Computed values

We ran r2SCAN on a substitutional In impurity at the Ga site (In_Ga) in BaMg2Ag2Ga2 intermetallic (space group R-3m, #166) (1 in 8) and found that its N(E) within ~0.4 eV of E_F is 0.497 states/eV per atom.
We ran LDA on Sb substituting for Se in 2H-WSe2 (space group P63/mmc) (1 in 16) and found that its computed widest DOS gap near the Fermi level E_F is 0.901 eV and its computed HOMO-LUMO energy gap ΔE_HL is 0.000 eV. In the lab, undoped WSe2 (2H, P63/mmc) shows a band gap of 1.2 eV (bulk, indirect).
When a substitutional Mn impurity at the Sc site (Mn_Sc) in ScCu3Ga2 intermetallic (space group P6_3/mmc, #194) (1 in 6) is calculated with r2SCAN, the N(E) within ~0.4 eV of E_F is 0.354 states/eV per atom, the spin polarization near the Fermi level is -0.51 %, the total spin moment per cell is 4.034 μB and the maximum local spin moment is 4.163 μB.
When a substitutional Ge impurity at the Al site (Ge_Al) in BaSr2AlO4F (space group I4/mcm, #140) (1 in 4) is calculated with r2SCAN, the total spin moment per cell is 1 μB and the maximum local spin moment is 0.152 μB.
We ran PBEsol on the (110) surface of ScPt2Zn intermetallic (space group P4/mmm, #123) (9.3 Å film) and found that its WF is 4.33 eV.
We ran HSE06 on a substitutional Co impurity at the Zn site (Co_Zn) in zinc blende ZnS (space group F-43m, #216) (6.25% Co) and found that its cell parameter a is 5.422 angstrom, its mean distance between the dopant and its 4 nearest neighbours is 2.332 angstrom and its atomic volume change ΔΩ/Ω_0 is -0.156 %.
We ran PBEsol on Y3FeAl3Sn2 intermetallic (space group P-62m, #189) and found that its B_0 is 83 GPa.
We ran PBEsol on a substitutional Li impurity at the Mn site (Li_Mn) in G-phase MnAl12 (1 in 4) and found that its N(E) within ~0.4 eV of E_F is 0.357 states/eV per atom.
We ran PBEsol on Hf substituting for V in D022 VPt3 (space group I4/mmm) (1 in 9) and found that its ΔE_sub is -1.89 eV.
When the (001) surface of MgCuP (magnesium copper phosphide) (space group P4/nmm, #129) (18.3 Å film) is calculated with sX-LDA, the electron affinity (EA) is 3.17 eV.
We ran r2SCAN on GaAl5As6 (gallium aluminum arsenide) (space group P-4m2, #115) and found that its cell parameter a is 4.017 angstrom and its c lattice constant is 17.01 angstrom.
When Na3BaSr2AsSb2 (space group Amm2, #38) is calculated with r2SCAN, the electron band mass is 0.29 m_e.
We ran evGW@r2SCAN on a substitutional Al impurity at the Ga site (Al_Ga) (site 4 of 4) in ordered GaP0.5As0.5 (space group Pmc2_1, #26) (12.5% Al) and found that its computed widest DOS gap near the Fermi level E_F is 1.756 eV and its computed HOMO-LUMO energy gap ΔE_HL is 1.756 eV. Experiment gives undoped GaP0.5As0.5 (alloy, F-43m) a band gap of 2.0 eV (300 K).
When a substitutional Pt impurity at the Pd site (Pt_Pd) (site 2 of 4) in Pd9Ni2Te (palladium nickel telluride) (space group P4/mmm, #123) (1 in 18) is calculated with PBEsol, the N(E) within ~0.4 eV of E_F is 1.329 states/eV per atom, the spin polarization near the Fermi level is -26.88 %, the total spin moment per cell is 4.763 μB and the maximum local spin moment is 0.682 μB.
When the (010) surface of Ba2ZnNAs (space group P21/m) (4.1 Å film) is calculated with PBEsol, the computed direct gap E_g,dir is 0.880 eV.
We ran EV93 on a neutral O vacancy defect (v_O) (site 2 of 2) in PtNi3O6 (platinum nickel oxide) (space group R3, #146) (40-atom cell) and found that its total spin moment per cell is 0.004 μB and its maximum local spin moment is 1.438 μB.